Computed values

formula; symmetry; system; experiment; theory; remark; maximum zone-center phonon frequency (no LO-TO splitting) [1/cm]
zincblende cadmium telluride; F-43m; pressure: 1 GPa; CdTe (F-43m) at ambient pressure: highest zone-centre phonon 141 cm⁻¹ (Raman scattering); PET-OMAD-S (machine-learned potential); without LO-TO splitting; 150
Pd2Ni2GeSi; P4mm; -; -; r2SCAN; without LO-TO splitting; 411
MgHg3S2Se2; R3m; -; -; PBEsol; without LO-TO splitting; 300
Mg2Sn2P3As; C2; +2.25% equibiaxial strain in (001); -; HISS; without LO-TO splitting; 357
Au3VSe4 (gold vanadium selenide); P-43m; -; -; PET-MAD-S 1.6 (machine-learned potential); without LO-TO splitting; 278
half-Heusler TiPdGe; -; +0.75% equibiaxial strain in (110); -; PBEsol; without LO-TO splitting; 249
TiWVC3; P3m1; -; -; PBEsol; without LO-TO splitting; 687
SnZnHg4Se4Te2; Cm; pressure: 4 GPa; -; PBEsol; without LO-TO splitting; 240
Ag2HgSnS3Se; Cm; +2% uniaxial strain along [010], other dimensions held; -; PBEsol; without LO-TO splitting; 312
SrAg2S2 (strontium silver sulfide); I41/amd; +2% [110] uniaxial strain, lateral dimensions fixed; -; r2SCAN; without LO-TO splitting; 336
AgHg2InSe4 (silver mercury indium selenide); I-42m; -2% equibiaxial strain in (001); -; r2SCAN; without LO-TO splitting; 203
In2Ga2PAs3; R3m; +3% equibiaxial strain in (10-10); -; optPBE-vdW; without LO-TO splitting; 285
Ca5B3O9F; Cm; under uniaxial strain of +1.5% in the [010] direction; -; r2SCAN; without LO-TO splitting; 1338
strontium aluminum niobate; I4/m; -; -; optPBE-vdW; "doubtful; without LO-TO splitting"; 812
Ta2VC3 (tantalum vanadium carbide); P4/nmm; -; -; PET-OMat-S (machine-learned potential); without LO-TO splitting; 718
Cr-Ta compound Cr5Ta; P6/mmm; -; -; HSE06; without LO-TO splitting; 407